We ran r2SCAN+rVV10 on Mg5SeS4 (space group R-3m) and found that its net spin moment is 0.00 μ_B/atom.
When SrC2 (space group P42/mmc, No. 131) is calculated with r2SCAN meta-GGA, the V/N is 19.9 Å3/atom. As measured, SrC2 (I4/mmm) has a volume of 19.09 Å³/atom (diffraction).
When Be4CdTe5 (space group I-4m2, No. 119) is calculated with r2SCAN+rVV10, the V/N is 24.6 Å3/atom.
When a (10-11) slab of Ag2Y7NaSi6As4 (space group R3m, No. 160) is calculated with r2SCAN meta-GGA, the surface formation energy is 1.14 J/m^2.